Computed values

Compound & Space group & experiment & Method & Result \\
\hline
BaPd$_2$Al & R$\bar{3}$m, No. 166 & - & r2SCAN meta-GGA & field gradient Vzz (Ba) -17.0 ×10²¹ V/m²; field gradient's asymmetry (Ba) 0.00; quadrupole coupling size (Ba) 96.8 MHz; highest NQR line (Ba) 48.4 MHz; field gradient Vzz (Pd) 7.13 ×10²¹ V/m²; field gradient's asymmetry (Pd) 0.00 \\
Sn2TeAt2 & R-3m & - & HSE06 hybrid DFT & calculated band gap 0.87 eV \\
CrCoGaC & P-3m1 & - & r2SCAN meta-GGA & volume 10.8 Å³ per atom \\
C$_{13}$H$_{16}$ClNOS & P$\bar{1}$, No. 2 & - & r²SCAN+rVV10 & energy above hull 170 meV/atom; cohesive energy 4.69 eV/atom; density 1.42 g/cm³ \\
Gd2TeO6 & P212121 & - & r2SCAN meta-GGA & electrons per atom (filled shells, Te 5p) 1.2; band centre from the valence band top (filled shells, Te 5p) -4.89 eV; electrons per atom (filled shells, O 2p) 4.9; band centre from the valence band top (filled shells, O 2p) -1.90 eV \\
α-bismuth selenide & - & density = 7.51 g/cm³ (298 K), bulk modulus = 53 GPa (rhombohedral tetradymite, 300 K, high-pressure powder XRD); Bi2Se3 (R-3m): Young's modulus = 110.2 GPa (Se-deficient, Bi-rich, c-axis-oriented film on InP(111), nanoindentation) & r²SCAN+rVV10 & shear modulus 20.4 GPa; Young's modulus 50.8 GPa; Poisson ratio 0.25; density 7.48 g/cm³; hydrostatic bulk modulus 30.2 GPa; universal anisotropy index 1.6 \\
Ag$_6$Au$_5$ & C2/m, No. 12 & - & r2SCAN meta-GGA & calculated band gap with spin-orbit coupling 0.00 eV \\
CsYSe$_4$ & P4/nbm, No. 125 & - & r²SCAN + SOC & valence spin splitting 0.00 meV; valence spin splitting coefficient α 0.00 eV Å; conduction spin splitting 0.00 meV; conduction spin splitting coefficient α 0.00 eV Å \\
Ba2OTe & Cmcm & - & r²SCAN+rVV10 & electron effective mass 0.54 electron masses \\
Tl$_2$BeSiTe$_4$ & I$\bar{4}$2m, No. 121 & - & r²SCAN+rVV10 shifted to the HSE06 gap & calculated onset above band gap 0.49 eV; onset of direct absorption at 10 per μm 2.03 eV; direct absorption at 589 nm 12 per μm; efficiency of an ideal solar cell 0.5 μm thick by direct absorption 16.7 % \\
CrTi$_3$S$_8$ & R$\bar{3}$m, No. 166 & - & r²SCAN+rVV10 & mean Bader basin volume (Cr) 9.2 Å³; mean Bader basin volume (Ti) 8.6 Å³; mean Bader basin volume (S) 24.7 Å³ \\
K$_3$La$_2$ThS$_6$ & C2/m, No. 12 & - & r²SCAN+rVV10 & states at Fermi level with spin-orbit coupling 0.39 per eV per atom \\